We ran hybrid DFT (HSE06) on PtCoAl (P6₃/mmc) (remark: doubtful) and found that its volume is 14 Å³/atom.

When Ru₂CuAl (P4/mmm) is calculated with DFT-LDA, the bulk modulus is 251 GPa.

When C14H4S12 (P-1) is calculated with r2SCAN+D3(BJ)-ATM, the mean electron mass is 2.60 m_e.

When CdHgZn₄Se₆ (P3m1) is calculated with Stillinger-Weber (force field), the shear modulus (Hill average) is 27.06 GPa, the Young's modulus (Hill average) is 70.81 GPa, the elastic constant C11 is 109.1 GPa, the elastic constant C12 is 46.65 GPa, the elastic constant C13 is 38.04 GPa and the elastic constant C33 is 93.85 GPa.

When Mg₂LiAlSe₄ (I4̄2m) is calculated with DFT (PBEsol), the energy of formation is -1.1 eV/atom.

When Cd₃Hg₂STe₄ (R3m) is calculated with Stillinger-Weber (force field), the volume is 32 Å³/atom.

We ran DFT (r2SCAN) on Al2B3P4As (R3m) (-2% biaxial strain in the (0001) plane) and found that its strain normal to the (0001) plane is 0.663 %.

We ran r2SCAN+D3(BJ) on W₂Re₂S₅Te₃ (P3m1) and found that its volume is 20 Å³/atom.

We ran DFT (PBEsol) on ScAsO₃ (R3m) and found that its bulk modulus is 90 GPa.

We ran DFT (PBEsol) on Sc₈Co₄SnSb₃ (Cm) and found that its density is 6.052 g/cm³, its mean distance to the nearest neighbour is 2.633 Å, its lattice constant a is 11.35 Å, its lattice constant b is 8.579 Å, its lattice constant c is 6.756 Å and its β of the conventional cell is 115.8 °.

We ran DFT (r2SCAN) on La₃Ni₂O₆ (I4/mmm) (at 4 GPa) and found that its density of states within about 0.4 eV of the Fermi level is 0.188 states/eV per atom.

When Cu₃Se₂ (R32) (+2.4% biaxial strain in the (0001) plane) is calculated with PET-OMAD-S (machine-learned potential), the volume is 16 Å³/atom. When unstrained Cu3Se2 (P-421m) is measured, the volume is 17.56 Å³/atom (diffraction).

We ran SevenNet-l3i5 (machine-learned potential) on FeS (P6̄m2) (at 3 GPa) (remark: not the ground state) and found that its volume is 12 Å³/atom. In the lab, FeS (P-62c) at ambient pressure shows a volume of 15.10 Å³/atom (diffraction).

We ran SevenNet-0+D3(BJ) (machine-learned potential) on AlIn₂Se₃ (P1) (+2.4% uniaxial strain along [010]) and found that its energy relative to the unstrained cell is 2.825 meV/atom and its uniaxial stress, positive in tension is 1.328 GPa.

We ran MVS on Ga₅Al₃Te₃Se₅ (P3m1) and found that its mean electron mass is 0.63 m_e.

We ran WC on FePt3Cd2 (P4/mmm) (on the lattice of FePt3Zn2) and found that its net moment is 0.6 μB/atom.